Calculated properties

| formula | symmetry | case | theory | result | experiment |
|---|---|---|---|---|---|
| Ba$_{11}$Zr$_{5}$Sb$_{6}$O$_{33}$ | R3m | - | r2SCAN | computed band gap 2.33 eV | - |
| Zn$_{2}$BeTe$_{3}$ | Cc | - | HSE06 | computed E$_{g}$ (direct) 2.82 eV; computed fundamental gap including spin–orbit effects 2.51 eV; mass density 5.44 g/cm^3; energy above the convex hull of competing phases 12 meV atom⁻¹ | - |
| Y8Ir13Cu3 | R-3m | - | r2SCAN | formation enthalpy -0.77 eV per atom | - |
| Sc$_{3}$ZnC(110) surface | Pm$\bar{3}$m | - | r2SCAN | surface energy per unit area 1.46 J/m2 | - |
| Fe3Al2Si3 | P-4n2 | - | HSE06 | computed band gap 0.80 eV | Fe3Al2Si3 (P-1): band gap = 0.18 eV (polycrystal, Arrhenius plot of resistivity) |
| antimony thiophosphate | C2 | - | DD-r²SCANH with spin-orbit coupling | bandgap difference (lowest direct − fundamental, DD-r2SCANH) 0.12 eV | - |
| Ag$_{6}$SiO$_{4}$(SO$_{4}$) | I4$_{1}$/amd | - | r²SCAN+rVV10 | magnetic moment per atom 0.00 μB per atom | - |
| chalcopyrite ZnGeSb2 | I-42d | - | r²SCAN+rVV10 | modulus of elasticity in shear 32 GPa; E-modulus 81 GPa | - |
| MgSb2 | Immm | - | r²SCAN+rVV10 | bulk modulus K 57 GPa | - |
| AgHg$_{2}$GaSe$_{4}$ | I$\bar{4}$2m | - | HSE06+D3 | formation enthalpy -0.40 eV per atom | - |
| Sc$_{6}$O$_{5}$N(103) surface | Pmmm | - | r2SCAN | surface energy per unit area 1.22 J/m2 | - |
| NbRhGe(112) surface | Pnma | - | r²SCAN+rVV10 | surface energy per unit area 2.34 J/m2 | - |
| NbZn$_{2}$Ga(001) surface | Cmcm | - | r2SCAN | surface energy per unit area 1.43 J/m2 | - |
| Ge2ON2 | Amm2 | - | r2SCAN | mean atomic volume 15.3 Å^3/atom | Ge2ON2 (Cmc21): volume = 13.68 Å³/atom (diffraction) |
| Tl$_{5}$IBr$_{8}$ | I$\bar{4}$ | - | r²SCAN+rVV10 | formation enthalpy -0.68 eV per atom | - |
| Pb$_{2}$Bi$_{2}$WSi$_{2}$O$_{12}$ | I$\bar{4}$ | temperature: 300 | Boltzmann equation in PET-MAD, on a structure that the potential relaxed and DFT didn't | average fractional linewidth Γ/ω at room temperature from the phonon BTE with an ML potential 8.59 % | - |